Simulation summary

## KGdTe2 (R-3m)
HSE12 results
calculated band gap: 1.9 eV

## ScZrN$_2$ (R$\bar{3}$m), (11$\bar{2}$0) surface, 9.6-Å-thick slab
HSE06 hybrid DFT results
calculated band gap: 0.0 eV

## ZrCu3 (P63/mmc)
HSE06 hybrid DFT results
calculated band gap: 0.0 eV

## YInO3 (Pnma)
HISS results
calculated band gap: 5.2 eV
experimental value: YInO3 (P63cm): band gap = 3.8 eV (powder, diffuse reflectance edge)

## Sc$_3$RuPd$_2$ (P4/mmm), (101) surface, 9.2-Å-thick slab
r2SCAN+rVV10 results
calculated band gap: 0.0 eV

## Sn3Ge2Si (Cm), (010) surface, 6.4 Å film, hydrogen-capped
HSE06 hybrid DFT results
calculated band gap: 1.9 eV

## VWRu (P4/nmm), (100) surface, 6.1 Å film
optB88-vdW results
calculated band gap: 0.0 eV

## LaY$_2$RhPd$_2$Sn$_3$ (Amm2), (010) surface, 19.4-Å-thick slab
HSE03 results
calculated band gap: 0.0 eV